Simulation summary

Compound & Space group & Case & Functional & Workfunction [eV] & experiment \\
\hline
rhombohedral niobium(IV) selenide & R$\bar{3}$m & two-dimensional structure, 3-layer stack & LDA & 5.25 & NbSe2 (P63/mmc): work function = 5.9 eV \\